Calculated properties

Calculations on NbMoF6 [P4/mmm] with hybrid DFT (HSE06) yield a largest spin moment on one atom of 2.579 μB.
With PBEsol+D3, we obtain for Sn3Si3N8 [Pm] (remark: doubtful: it includes the strain energy of another functional's geometry) an energy of formation of -0.43 eV/atom.
With DFT-PBEsol, we obtain for Zr2PtNiGe4 [Pm] a density of states within about 0.4 eV of the Fermi level of 0.462 states/eV per atom.
Calculations on a (110)-oriented surface of NiBiO4 [I4_1md] (9.5 Å thick film) with DFT-PBEsol yield a density of states within about 0.2 eV of the Fermi level of 0.270 states/eV per atom, a spin polarisation near the Fermi level of -34.32 % and a largest spin moment on one atom of 0.642 μB.
Calculations on the Ga_Si defect in FeAl6Si2 [P-62m] (on 1 of 6 sublattice sites) with DFT (LDA) (remark: doubtful: it includes the strain energy of another functional's geometry) yield a substitution energy of 0.03 eV.
Calculations on CaLaTi2O6 [R32] with DFT (r2SCAN) yield a density of states within about 0.4 eV of the Fermi level of 0.291 states/eV per atom.
Calculations on NdP5 [P21/m] with PBEsol+SOC yield a net moment of 0.52 μB/atom.
Calculations on the Ag_Pt defect in delafossite PtCoO2 (x_Ag = 14.3%) with DFT (r2SCAN) yield a density of states within about 0.4 eV of the Fermi level of 0.146 states/eV per atom.
With hybrid DFT (HSE06), we obtain for the C_N^{0} defect (next to 6 Ta) in Ta3V2CN4 [P-6m2] (supercell size: 40 atoms) a density of states within about 0.4 eV of the Fermi level of 0.349 states/eV per atom.
With PET-OMat-S (machine-learned potential), we obtain for the v_Mn^{0} defect in Mg3MnN3 [P3] (42-atom cell, μi = μi(pure element)) a defect formation energy of 2.83 eV.
Calculations on P substituting for Si (site 2 of 2) in Ti5Pt5Ge3Si2 [Cm] (1 in 6) with DFT (r2SCAN) yield a lattice constant a of 7.243 Å, a lattice constant b of 4.182 Å, a lattice constant c of 17.25 Å, a mean distance from the doped site to its 4 nearest neighbours of 2.543 Å and a change in volume per atom of -0.019 %.
With PET-MAD-S 1.6 (machine-learned potential), we obtain for As substituting for Se (4-fold site) in Sn2HgSe3 [C2/c] (1 in 12) a substitution energy of 1.01 eV.
With DFT-PBEsol, we obtain for PbCdOCl2 [P2_1/c] an elastic Debye temperature of 170.1 K.
Experiment gives LiUN2 (I41/amd) a = 4.391, c = 11.044 Å (diffraction). Calculations on LiUN2 [I41/amd] with DFT-PBEsol yield a lattice constant a of 4.324 Å and a lattice constant c of 11.02 Å.
With hybrid DFT (HSE06), we obtain for the Ga_Al^{0} defect (site 3 of 4) in In2GaAl4P7 [Cm] (supercell size: 28 atoms) a calculated widest gap near the Fermi level of 2.158 eV and a calculated gap between filled and empty levels of 2.158 eV.
With DFT (r2SCAN), we obtain for Ti6CN2O3 [C2/m] an energy of formation of -2.23 eV/atom.
Calculations on a (100)-oriented surface of ZrAg2 [I4/mmm] (5.3 Å thick film) with DFT-PBEsol (remark: doubtful) yield a density of states within about 0.2 eV of the Fermi level of 0.898 states/eV per atom.
Calculations on a neutral H interstitial in CaF2 [Pnma] (24-atom cell, Ca-rich) with DFT (LDA) (remark: doubtful: it includes the strain energy of another functional's geometry) yield a defect formation energy of 2.99 eV.
Calculations on the Mn_Ir defect in NiAs-type IrSn (x_Mn = 16.7%) with rSCAN yield a density of states within about 0.4 eV of the Fermi level of 0.461 states/eV per atom, a spin polarisation near the Fermi level of -17.05 %, a net spin moment of the cell of 3.913 μB and a largest spin moment on one atom of 3.889 μB.
With hybrid DFT (HSE06), we obtain for a neutral Al vacancy in ScTiCu4GaAl [P4/mmm] (32-atom cell) a density of states within about 0.4 eV of the Fermi level of 0.284 states/eV per atom.
With DFT (r2SCAN), we obtain for MgZnGa [P-6m2] a density of states within about 0.2 eV of the Fermi level of 0.290 states/eV per atom and a mean Fermi velocity of 11.82 10⁵ m/s.
Calculations on a (11-20)-oriented surface of Cs2LiIrBr6 [P-3m1] (7.4 Å thick film) with DFT (r2SCAN) yield an electron affinity of 3.24 eV.
Calculations on macedonite (PbTiO3) with LDA+U yield a calculated widest gap near the Fermi level of 2.157 eV and a calculated gap between filled and empty levels of 2.157 eV.
With hybrid DFT (HSE06), we obtain for a (010)-oriented surface of Rb2WF4Cl2 [C2/m] (9.2 Å thick film) a calculated smallest direct gap of 0.273 eV.
With DFT-PBEsol, we obtain for a (100)-oriented surface of CrFe3Ir4 [I4/mmm] (7.5 Å thick film) (remark: doubtful) a surface energy of 3.21 J/m2.
With optB88-vdW, we obtain for Ba6Ni5O15 [R32] a largest spin moment on one atom of 1.480 μB.
Calculations on NbMoS2Se2 [C2/m] with HSE06+D3(BJ) yield a density of states within about 0.4 eV of the Fermi level of 0.359 states/eV per atom.
Calculations on the As_Nb defect in Nb3Se4 [P6_3/m] (on 1 of 12 sublattice sites) with hybrid DFT (HSE06) yield a density of states within about 0.4 eV of the Fermi level of 0.284 states/eV per atom.
With hybrid DFT (HSE06), we obtain for a (11-20)-oriented surface of NiSn [P6_3/mmc] (13.7 Å thick film) a density of states within about 0.2 eV of the Fermi level of 0.417 states/eV per atom.
With DFT-PBEsol, we obtain for a (10-10)-oriented surface of InNiF6 [R-3] (4.4 Å thick film) an ionization energy of 8.89 eV.
Calculations on Br substituting for Se (site 2 of 3) in HfSnSSe3 [P1] (1 in 18) with rVV10 yield a lattice constant a of 6.638 Å, a lattice constant b of 7.295 Å, a lattice constant c of 7.215 Å, a mean distance from the doped site to its 3 nearest neighbours of 2.988 Å and a change in volume per atom of 0.688 %.
With DFT-PBEsol, we obtain for a (10-10)-oriented surface of Cu7Zn2 [P-62m] (18.0 Å thick film) a surface energy of 1.53 J/m2.